Computed values

PET-OMat-S (machine-learned potential) predicts that a neutral Si-on-Cr antisite defect (site 2 of 2) in tetragonal Cr$_{5}$MnSi$_{2}$ (space group P$\bar{4}$m2) (32-atom host supercell, chemical potentials taken from the elemental phases) has an E$_{f}$ of 0.8 eV.
PET-OMAD-S (machine-learned potential) gives hexagonal Y$_{2}$RhGa$_{3}$ (space group P6$_{3}$/mmc) a single-crystal elastic constant C44 of 68.60 GPa, a VRH Poisson's ratio of 0.257, a speed of sound (longitudinal, polycrystalline) of 4.730 km/s, a polycrystalline shear wave velocity of 2.707 km/s and a θ$_{D}$ from elastic constants of 340.9 K.
DFT-LDA predicts that a neutral Y monovacancy in trigonal Y$_{2}$CI$_{2}$ (space group P$\bar{3}$m1) (45-atom host supercell, chemical potentials taken from the elemental phases) (remark: doubtful: it includes the strain energy of another functional's geometry) has an E$_{f}$ of 6.7 eV.
TASK predicts that a 2D sheet of rhombohedral antimony monophosphide (space group R3m) (5 ML) (remark: doubtful) has a workfunction of 3.2 eV.
HISS gives a (110) thin film of Mg$_{4}$AgIn$_{5}$ (thickness ~9 Å, Sn replacing the outermost In atoms) a near-Fermi-level density of states (DOS, window half-width ≈ 0.2 eV) of 0.282 states/eV per atom.
r2SCAN meta-GGA gives a neutral Al monovacancy (site 6 of 6) in trigonal ordered Ga$_{0.25}$Al$_{0.75}$As (space group P3m1) (64-site supercell) (remark: doubtful: the moment doesn't fit the electron count, so bands are partly filled on this k-mesh) a net μ$_{spin}$ per cell of 1.206 μB and a largest on-site spin moment of 0.309 μB.
rVV10 predicts that trigonal PbZnS$_{2}$ (space group P3m1) has a calculated E$_{gap}$ (HOMO-LUMO) of 0.098 eV.
HSE06 hybrid DFT predicts that the (001) surface of NiTi (space group P21/m) (9.3 Å film) has a near-Fermi-level density of states (DOS, window half-width ≈ 0.2 eV) of 0.352 states/eV per atom.
MACE-MPA-0 (machine-learned potential) gives a neutral Ir monovacancy (next to 9 Ir and 3 Pt) in rhombohedral Ir$_{2}$CoPt (space group R3m) (36-atom host supercell, chemical potentials taken from the elemental phases) an E$_{f}$ of 1.5 eV.
DFT-LDA gives the (101) surface of Y5PtZn4 (space group P4/mmm) (13.8 Å film) (remark: doubtful: it includes the strain energy of another functional's geometry) a specific surface energy of 1.6 J/m^2.
DFT (PBEsol) predicts that a neutral Ge interstitial in RbGeO6I (space group P312) (27-atom cell, from the pure elements) has an E$_{f}$ of 0.3 eV.
r2SCAN meta-GGA gives the monoclinic CuCdAlS$_{3}$(010) surface (space group Cm) (film thickness 5.7 Å) an electron affinity (EA) of 4.0 eV.
r2SCAN+SOC predicts that Hf substituting for Al (6-fold site) in δ-Pd2Al3 (space group P-3m1) (1 in 27) (remark: doubtful: it includes the strain energy of another functional's geometry) has a substitutional energy of 1.0 eV.
mBEEF gives orthorhombic chromium antimony trisulfide (space group Pnma) a largest on-site spin moment of 3.089 μB. Measurements on it find an ordered moment of 2.37 μB (for Cr, neutron powder diffraction).
DFT (PBEsol) gives a sheet of SnPt2O6 (space group C2/m) (1 layer) an electron affinity (EA) of 5.1 eV.
r2SCAN meta-GGA gives a neutral Sb-on-In antisite defect (site 6 of 6) in triclinic In$_{6}$GaSb$_{7}$ (space group P1) (28-site supercell) an average outward displacement of the defect's nearest neighbors of 0.130 angstrom and a largest host-atom relaxation distance of 0.167 angstrom.
MS-PBEl gives a neutral La monovacancy (site 2 of 4) in tetragonal La$_{9}$AlSn$_{2}$ (space group P4/mmm) (24-site supercell) a near-Fermi-level density of states (DOS, window half-width ≈ 0.4 eV) of 1.168 states/eV per atom.
DFT (PBEsol) predicts that the cubic MnCo$_{2}$Al(110) surface (space group Fm$\bar{3}$m) (film thickness 9.9 Å) has a workfunction of 4.8 eV.
HSE06 hybrid DFT predicts that monoclinic Cu$_{2}$HgGeSSe$_{3}$ (space group Cm) (remark: doubtful: it includes the strain energy of another functional's geometry) has a formation energy per atom of -0.4 eV per atom.
r2SCAN meta-GGA predicts that a neutral S monovacancy (site 3 of 3) in orthorhombic ordered MoS$_{1.5}$Te$_{0.5}$ (space group Pmc2$_{1}$) (24-site supercell) has a calculated E$_{gap}$ (HOMO-LUMO) of 0.196 eV.
HSEsol gives the hexagonal CsNiI$_{3}$(10$\bar{1}$0) surface (space group P6$_{3}$/mmc) (film thickness 20.5 Å) (remark: not the ground state) an electron affinity (EA) of 3.2 eV.
DFT (PBEsol) predicts that tetragonal Mg$_{2}$AgAlSe$_{4}$ (space group I$\bar{4}$2m) (remark: without LO-TO splitting) has a highest-frequency Γ mode without LO–TO splitting of 350 1/cm.
PET-MAD-S 1.6+D3(BJ) (machine-learned potential) predicts that triclinic ordered Sr$_{0.5}$Ca$_{0.5}$InAlTe$_{2.5}$Se$_{1.5}$ (space group P1) has a Voigt–Reuss–Hill shear modulus of 15.60 GPa, a Young's modulus (Voigt–Reuss–Hill average) of 39.42 GPa, a Γ-point frequency of the computational cell's topmost phonon branch of 362.9 1/cm, a mixing energy relative to SrCaIn$_{2}$Al$_{2}$Te$_{8}$ and SrCaIn$_{2}$Al$_{2}$Se$_{8}$ in the P422 structure of 18.05 meV per atom, a VRH Poisson's ratio of 0.263 and a speed of sound (longitudinal, polycrystalline) of 3.160 km/s.
r2SCAN meta-GGA predicts that As replacing Sn (site 4 of 8) in trigonal AuCuSn$_{2}$ (space group P3m1) (sublattice concentration 1/24) has a lattice constant a of 4.242 angstrom, a lattice parameter c of 21.13 angstrom, an average distance from the dopant site to its 6 nearest neighbors of 2.718 angstrom and a relative change in volume per atom of -0.518 %.